{"compound": "LaH2Br", "space_group": "R-3m", "system": "at 6 GPa", "method": "r2SCAN+D3(BJ)-ATM", "volume [Å³ per atom]": 17}
{"compound": "La3AsS2", "space_group": "Immm", "method": "MS-PBEl", "volume [Å³ per atom]": 27}
{"compound": "Ba10LaMg", "space_group": "I4/mmm", "method": "HSE06", "remark": "doubtful: it relaxed to a cell whose proportions differ from the given one's by over 8%", "volume [Å³ per atom]": 61}
{"compound": "LaFe2", "space_group": "Fd-3m", "method": "r2SCAN", "volume [Å³ per atom]": 18}
{"compound": "Hf2CoN", "space_group": "Cmcm", "system": "-1.6% uniaxial strain along [010]", "method": "HSEsol", "volume [Å³ per atom]": 13}
{"compound": "Li2TlSbO4", "space_group": "I-42m", "method": "HISS+SOC", "volume [Å³ per atom]": 14}
{"compound": "AgTlGeF6", "space_group": "P312", "system": "-4.5% biaxial strain in the (0001) plane", "method": "r2SCAN", "volume [Å³ per atom]": 18}
{"compound": "GaN", "system": "+1.2% uniaxial strain along [1-100]", "method": "PET-OMat-S (machine-learned potential)", "volume [Å³ per atom]": 12, "expt.": "unstrained GaN (P63mc): volume 11.52 Å³/atom (diffraction)"}
{"compound": "MgSc3FeCo", "space_group": "I4/mmm", "method": "PET-OMat-S (machine-learned potential)", "volume [Å³ per atom]": 18}
{"compound": "Sn2SiGe3", "space_group": "P3m1", "method": "PBEsol", "volume [Å³ per atom]": 26}
{"compound": "chalcopyrite-type ZnGeP2", "method": "HSE06", "volume [Å³ per atom]": 20, "expt.": "volume 20.05 Å³/atom (diffraction)"}
{"compound": "Ti4S5Te3", "space_group": "P3m1", "system": "+1.2% uniaxial strain along [11-20]", "method": "r2SCAN+D3(BJ)-ATM", "volume [Å³ per atom]": 23}